Calculated properties

crystal; symmetry; system; functional; remark; result; experiment
Ca12SnSi3O4; Pm; -; r²SCAN; doubtful: the gap is so narrow that the bands may be inverted; hole effective mass (harmonic mean over directions) 0.074 m0; -
GeSi3; Pm, monoclinic; neutral vacancy on the Si sublattice (site 11 of 12), 32-atom supercell; HISS; doubtful; "M_tot per cell 0.250 Bohr magnetons; largest local spin magnetic moment μ_spin 0.083 Bohr magnetons"; -
Al7As4Sb3; Imm2, orthorhombic; -; HSE; -; "calculated widest DOS gap near the Fermi level EF 1.415 eV; calculated energy gap between occupied and unoccupied states 1.415 eV"; Al7As4Sb3 (alloy, F-43m): band gap 1.64 eV (film, photocurrent spectrum)
manganese(II) hexafluorotitanate; Fm-3m, cubic; (001) facet, 11.9 Å thick; PBEsol+DMFT; -; "long-time d-shell moment in the paramagnet (maximum over sites) 4.909 Bohr magnetons; instantaneous d-shell moment (maximum over sites) 4.918 Bohr magnetons"; -
ZrPd2Si2; I4/mmm; neutral Zr vacancy, 25-atom cell, from the pure elements; PET-MAD-S 1.6 (machine-learned potential); -; formation energy 3.32 eV; -
Ta2V2CN3; P3m1, trigonal; (11-20) facet, 4.7 Å thick; r²SCAN; -; surface energy 1.45 J/m²; -
SrLa2P2N6; P-1, triclinic; neutral vacancy on the P sublattice, 33-atom supercell; GGA-PBEsol; -; "M_tot per cell 1 Bohr magnetons; largest local spin magnetic moment μ_spin 0.172 Bohr magnetons"; -
MgPt5Pd2; C2/m, monoclinic; Ni at the Pd position, 1 out of 8; SCAN+rVV10; -; electronic density of states near the Fermi level (within about 0.4 eV) 0.903 states/eV per atom; -
Ag2CdSiSe2Te2; Fmm2, orthorhombic; -; r²SCAN; -; formation energy from the elements -0.31 eV per atom; -
Sr6RhGa2; P31m, trigonal; -; r²SCAN; -; "lattice constant a 8.926 angstrom; c 4.454 angstrom"; -
Ti4Cr3N7; I4mm, tetragonal; -; GGA-PBEsol; not the ground state; "lattice constant a 2.944 angstrom; c 28.93 angstrom"; -
CuHg2GaS4; I-42m, tetragonal; -; r2SCANh; -; calculated Eg 0.88 eV; -
PbTe2; Pa-3; (001) surface, 7.6 Å film; r²SCAN; -; conduction band minimum below the vacuum level 3.42 eV; -
YCo2SiP; I4mm, tetragonal; -; PBEsol+DMFT; -; "long-time d-shell moment in the paramagnet (maximum over sites) 0.240 Bohr magnetons; instantaneous d-shell moment (maximum over sites) 1.371 Bohr magnetons"; -
Mg2Ir5CoB2; P4/mbm, tetragonal; neutral H interstitial, 40-atom supercell; r²SCAN; -; maximum displacement of a host atom from its unrelaxed position 0.186 angstrom; -
NaAgZnCdIn2S6; Pm, monoclinic; -; vdW-DF-C09; -; electron effective mass m* 0.15 m0; -